Simulation summary

According to MACE-MPA-0+D3(BJ) (machine-learned potential), Hf3SiO8 [P-43m] (on the lattice of Hf3TiO8) has a polycrystalline longitudinal elastic wave velocity vl of 6.134 km/s, a transverse acoustic velocity vT in polycrystalline form of 3.099 km/s and a ΘD (elastic) of 469.4 K.
At the MACE-MPA-0 (machine-learned potential) level, zinc blende MgSe [F-43m, #216] shows a polycrystalline longitudinal elastic wave velocity vl of 4.872 km/s, a transverse acoustic velocity vT in polycrystalline form of 2.452 km/s and a ΘD (elastic) of 272.6 K.
At the SevenNet-l3i5 (machine-learned potential) level, rock salt LaS shows a polycrystalline longitudinal elastic wave velocity vl of 4.689 km/s, a transverse acoustic velocity vT in polycrystalline form of 2.301 km/s and a ΘD (elastic) of 261.8 K. Experimentally, it has a Debye temperature of 276 K (calorimetric, low-temperature specific heat).
At the PBE level, half-Heusler YPdBi shows a polycrystalline longitudinal elastic wave velocity vl of 3.804 km/s, a transverse acoustic velocity vT in polycrystalline form of 2.043 km/s and a ΘD (elastic) of 231.1 K.